Fe4Pt4Ni [I4/mmm] (at 8 GPa) was studied in HSE06, where its calculated bandgap energy equals 0.0 eV.
TeP2O6F2 [P-3] (+1% (0001) biaxial strain) was studied in SevenNet-l3i5+D3(BJ) (machine-learned potential), where its V/N equals 15 Å^3/atom.
Within r2SCAN, Mn3Sn [P6_3/mmc] (+3.6% shear deformation between [0001] and [1-100]) is found to have an electronic DOS in a window of about ±0.2 eV centered on the Fermi energy of 0.794 states/eV per atom, a spin polarisation near the Fermi level of -53.38 % and a maximum local spin moment of 3.824 μB. As measured, unstrained Mn3Sn (P63/mmc) has an ordered moment of 3 μB (for Mn, by neutron diffraction).
Within PBEsol, Mg4RhNi2Ag [R-3m] is found to have a formation enthalpy of -0.2 eV atom⁻¹.
La2Ni4CuSi3 [P-4m2] (-1.5% (110) biaxial strain) was studied in LDA, where its electronic DOS in a window of about ±0.2 eV centered on the Fermi energy equals 0.684 states/eV per atom.
Ba3Ti2O7 [Imm2] (-2% (010) biaxial strain) was studied in rigid-ion Morse (force field), where its V/N equals 14 Å^3/atom.
FeAuSb4 [P2/m] (+3% (001) biaxial strain) was studied in PBEsol, where its electronic DOS in a window of about ±0.2 eV centered on the Fermi energy equals 0.610 states/eV per atom, its ΔE vs. the undeformed cell equals 21.89 meV atom⁻¹ and its ⟨σ_∥⟩ (tension positive) equals 4.847 GPa.
Within SevenNet-l3i5+D3(BJ) (machine-learned potential), CuAlSSe [P1] (P1 atomic arrangement with 58% mixed pairs) is found to have a formation enthalpy of -0.7 eV atom⁻¹.
LaAlWO6 [P312] was studied in HSE06, where its a-axis lattice constant equals 5.060 Å, its unit-cell edge length c equals 5.184 Å, its mass density equals 6.440 g/cm^3 and its ⟨d_NN⟩ equals 1.966 Å.
lithium arsenate [P-43n] (-1.5% (001) biaxial strain) was studied in r2SCAN, where its V/N equals 10 Å^3/atom.
lithium thiogallate [I-42d] was studied in PET-OMat-S+D3(BJ) (machine-learned potential), where its V/N equals 19 Å^3/atom. When LiGaS2 (Pna21) is measured, the volume is 20.01 Å³/atom (diffraction).
ZrMo2SnSe8 [P2/m] (at 4 GPa) was studied in r²SCAN+rVV10, where its a-axis lattice constant equals 6.169 Å, its b lattice parameter equals 3.545 Å, its unit-cell edge length c equals 11.75 Å, its mass density equals 6.681 g/cm^3 and its ⟨d_NN⟩ equals 2.602 Å.
LiZrNiIn [P-43m] was studied in r2SCAN, where its mass density equals 6.767 g/cm^3, its ⟨d_NN⟩ equals 2.644 Å and its a-axis lattice constant equals 6.436 Å.
RbAlS2 [P4_2/m] was studied in LDA, where its formation enthalpy equals -1.3 eV atom⁻¹.
Rh4Co5Ni [P-6m2] was studied in PET-OMat-S (machine-learned potential), where its V/N equals 12 Å^3/atom.
BaFe2As4O14 [C2/c] was studied in r2SCAN (remark: not the ground state), where its calculated bandgap energy equals 1.8 eV.
LaPt2Al2 [P4/nmm] was studied in MS-B86bl, where its electronic DOS in a window of about ±0.2 eV centered on the Fermi energy equals 0.772 states/eV per atom.
mu-Nb7Co6 (ε_[1-100] = -1%, uniaxial) was studied in r2SCAN, where its V/N equals 14 Å^3/atom.
Sr2CuH6 [P-3m1] was studied in mBEEF, where its formation enthalpy equals -0.3 eV atom⁻¹.
Within rev-vdW-DF2, LuHI2 [P6_3/mmc] (ε_[11-20] = +0.8%, uniaxial) is found to have a calculated bandgap energy of 2.7 eV.
NaMgSbCl6 [P312] was studied in PBEsol, where its minimum optical phonon frequency ω_min at the Γ point (imaginary modes negative) equals 37.67 cm-1, its average ε_∞ equals 3.496, its orientationally averaged refractive index in the long-wavelength limit equals 1.870 and its Δn (n_e − n_o) equals -0.141.
MnFe8Pd3 [Pmmm] was studied in r2SCAN, where its formation enthalpy equals 0.0 eV atom⁻¹.
Within PBEsol, Nb2VW [P4/mmm] is found to have a stiffness matrix element C13 of 165.3 GPa, a stiffness matrix element C33 of 314.3 GPa, a stiffness matrix element C44 of 23.45 GPa, a Voigt-Reuss-Hill Poisson ratio ν_VRH of 0.414, a polycrystalline longitudinal elastic wave velocity v_l of 4.916 km s⁻¹ and an isotropic aggregate V_S of 1.879 km s⁻¹.
SrAg3 [R-3m] was studied in PET-OMat-S (machine-learned potential), where its V/N equals 26 Å^3/atom.